orthorhombic AlGaPSb in I212121 was studied in HSE06 (remark: without LO-TO splitting), where its top zone-centre optical mode equals 388 cm⁻¹.
Within r2SCAN, rhombohedral BaC2MgO6 in R-3 (remark: without LO-TO splitting) is found to have a top zone-centre optical mode of 1456 cm⁻¹.
Within PET-MAD-S 1.6 (machine-learned potential), rhombohedral Ba4ClHN2 in R-3m (on the lattice of Sr4N2HCl) (remark: without LO-TO splitting) is found to have a top zone-centre optical mode of 882 cm⁻¹.
tetragonal Al2AsSb in P4/mmm (+2.4% uniaxial strain along [110], other dimensions held) was studied in PET-OMat-S (machine-learned potential) (remark: without LO-TO splitting), where its top zone-centre optical mode equals 256 cm⁻¹.
Within r2SCAN, Zr3TiO in Pm-3m (remark: without LO-TO splitting) is found to have a top zone-centre optical mode of 492 cm⁻¹.
Within PET-OMAD-S (machine-learned potential), tetragonal magnesium boron nitride in P4/mmm (remark: without LO-TO splitting) is found to have a top zone-centre optical mode of 1739 cm⁻¹.
trigonal HfMoP4Ta2 in P3m1 was studied in PET-MAD-S 1.6 (machine-learned potential) (remark: without LO-TO splitting), where its top zone-centre optical mode equals 403 cm⁻¹.
Within r2SCAN, tetragonal Li2Na2SeTe in P4mm (remark: without LO-TO splitting) is found to have a top zone-centre optical mode of 373 cm⁻¹.
fluorite-type platinum dialuminide (+2.4% uniaxial strain along [111], other dimensions held) was studied in rVV10+SOC (remark: without LO-TO splitting), where its top zone-centre optical mode equals 262 cm⁻¹.
Within r2SCAN, monoclinic Pb4SSe3 in Cm (on the lattice of Sn4Se3S) (remark: without LO-TO splitting) is found to have a top zone-centre optical mode of 277 cm⁻¹.
tetragonal Al3Rh2Ti in P4/mmm (+1.5% biaxial strain in the (001) plane, other dimensions held) was studied in PBEsol (remark: without LO-TO splitting), where its top zone-centre optical mode equals 386 cm⁻¹.
NbPt2Cu in Pmmm (on the lattice of WPt2Cu) was studied in PBEsol (remark: without LO-TO splitting), where its top zone-centre optical mode equals 242 cm⁻¹.
tetragonal tantalum arsenide in I41md (+4.5% shear strain between [001] and [110]) was studied in PBEsol (remark: without LO-TO splitting), where its top zone-centre optical mode equals 266 cm⁻¹. As measured, unstrained TaAs (non-centrosymmetric body-centred tetragonal, I41md) has a highest zone-centre phonon of 260.9 cm⁻¹ (single crystal, 300 K, polarized Raman scattering).
monoclinic Ga2N6Sc3Y in P2/m was studied in SevenNet-0+D3(BJ) (machine-learned potential) (remark: without LO-TO splitting), where its top zone-centre optical mode equals 709 cm⁻¹.
Within HSE06, tetragonal CuMg3Rh2 in P4/mmm (remark: without LO-TO splitting) is found to have a top zone-centre optical mode of 338 cm⁻¹.
α-tungsten(VI) oxide in P4/nmm (+3% shear strain between [001] and [110]) was studied in PBEsol (remark: without LO-TO splitting), where its top zone-centre optical mode equals 1034 cm⁻¹.
Fr6H2BrCl3 in Cm was studied in PBEsol (remark: without LO-TO splitting), where its top zone-centre optical mode equals 543 cm⁻¹.
Within PBEsol, cubic Hf3MnO in Pm-3m (remark: without LO-TO splitting) is found to have a top zone-centre optical mode of 554 cm⁻¹.
Na2YAuI5Br in P1 was studied in HSE06 (remark: without LO-TO splitting), where its top zone-centre optical mode equals 191 cm⁻¹.
orthorhombic Pt2Ta in Cmcm (+3% shear strain between [001] and [100]) was studied in PBEsol (remark: without LO-TO splitting), where its top zone-centre optical mode equals 180 cm⁻¹.
tetragonal AgO4ScSn in I-4 was studied in WC (remark: without LO-TO splitting), where its top zone-centre optical mode equals 712 cm⁻¹.
In5P3Sb2 in Imm2 was studied in PET-OMAD-S (machine-learned potential) (remark: without LO-TO splitting), where its top zone-centre optical mode equals 323 cm⁻¹.
Within HSE06, tetragonal CuLiMgS4Sn in I-4 (+1% biaxial strain in the (001) plane) (remark: without LO-TO splitting) is found to have a top zone-centre optical mode of 371 cm⁻¹.
Within r2SCAN, orthorhombic CHf3O2 in Immm (remark: without LO-TO splitting) is found to have a top zone-centre optical mode of 713 cm⁻¹.